Calculated properties

crystal; symmetry; system; measured; method; remark; highest-frequency Γ mode without LO–TO splitting [cm-1]
tetragonal In₂PAs; P4̄m2; -; -; GFN1-xTB (tight binding); without LO-TO splitting; 327
CdI2-type platinum diselenide; -; -3% biaxial strain in the (0001) plane, other dimensions held; -; PBE+D3(BJ); without LO-TO splitting; 228
MoTe4Br; -; sheet, +1% uniaxial strain in its plane, at right angles to a shortest lattice vector; -; r²SCAN; without LO-TO splitting; 280
trigonal Ga₄TeSeS₂; P3m1; -; -; LDA; without LO-TO splitting; 339
tetragonal potassium tetrafluorogallate; I4̄m2; -; -; LDA; "doubtful; without LO-TO splitting"; 627
tetragonal ZnBa₂N₂; I4/mmm; -3% biaxial strain in the (100) plane, other dimensions held; -; GGA-PBEsol; without LO-TO splitting; 683
rock-salt indium nitride; Fm3̄m; -; InN (F-43m): highest zone-centre phonon 457 cm⁻¹ (film, Raman scattering); GGA-PBEsol; without LO-TO splitting; 274
Ti₂CSn MAX phase; -; -; -; r²SCAN; without LO-TO splitting; 609
monoclinic Mg₂PbSeTe₂; Cm; -; -; SevenNet-0 (machine-learned potential); without LO-TO splitting; 258
rhombohedral Al₂YLaO₆; R32; -; -; LDA; without LO-TO splitting; 777
rutile tin dioxide; P4₂/mnm; +1% biaxial strain in the (001) plane; unstrained SnO2 (rutile, P42/mnm): highest zone-centre phonon 779.5 cm⁻¹ (powder, 80 K, Raman spectroscopy); rigid-ion Morse (force field); without LO-TO splitting; 834
tetragonal Mg₂SSe; P4̄m2; -; -; GGA-PBE; without LO-TO splitting; 320
trigonal Sn₂PbSSe₂; P3̄m1; -2.4% biaxial strain in the (11-20) plane; -; PET-OMat-S (machine-learned potential); without LO-TO splitting; 196
hexagonal Pt₂V₃Re₃; P6̄m2; -; -; PET-OMat-S (machine-learned potential); without LO-TO splitting; 244
monoclinic In₂CuNi; P2/m; -; -; LDA; without LO-TO splitting; 261
Cu2O; Pn-3m; +1.6% biaxial strain in the (110) plane; unstrained Cu2O (cuprite, Pn-3m): highest zone-centre phonon 605 cm⁻¹ (single crystal, infrared reflectance with Kramers-Kronig transformation); GGA-PBE; without LO-TO splitting; 610
PtAgPb; Imma; -; -; EAM (force field); "doubtful: it relaxed to a cell whose proportions differ from the given one's by over 8%; without LO-TO splitting"; 178
trigonal B₂NSb; P3m1; -; -; GGA-PBEsol; without LO-TO splitting; 946
tetragonal GaAlN₂; P4/mmm; +1% uniaxial strain along [110], other dimensions held; -; GGA-PBEsol; without LO-TO splitting; 638
PbCdSnH2; P3m1; -; -; vdW-DF-cx; without LO-TO splitting; 1311
orthorhombic Al₂Cu₂CoTi; Amm2; -; -; PET-OMat-S (machine-learned potential); without LO-TO splitting; 345
orthorhombic NiPd₅Si₃; Amm2; -; -; MACE-MPA-0 (machine-learned potential); without LO-TO splitting; 379
tetragonal Ni₂KSe₂; I4/mmm; +2% biaxial strain in the (001) plane; -; r²SCAN; without LO-TO splitting; 220
orthorhombic GeSnSbCl; Amm2; -; -; PET-OMAD-S (machine-learned potential); without LO-TO splitting; 162
rhombohedral CdMgS₂; R3m; -1.5% biaxial strain in the (10-10) plane; -; GGA-PBEsol; without LO-TO splitting; 344
trigonal Al₂Ga₂Se₃S; P3m1; at 6 GPa; -; PBE+D3(BJ); without LO-TO splitting; 503
rhombohedral Cu₂Ag₂Co; R3m; -; -; EAM (force field); without LO-TO splitting; 249
orthorhombic Pb₂AsVO₆; Pmm2; -; -; SevenNet-0 (machine-learned potential); "doubtful: it relaxed to a cell whose proportions differ from the given one's by over 8%; without LO-TO splitting"; 827
tetragonal Sb₂Ga₃P₅; I4̄m2; -; -; PET-OMat-S (machine-learned potential); without LO-TO splitting; 349
monoclinic Ti₂HfBa₃O₉; Cm; -; -; MACE-MPA-0 (machine-learned potential); without LO-TO splitting; 760
orthorhombic MnPdPtCo; Pmmm; -; -; PET-OMat-S (machine-learned potential); "not the ground state; without LO-TO splitting"; 227
trigonal SnTiS₄; P3̄m1; -; -; LDA; without LO-TO splitting; 377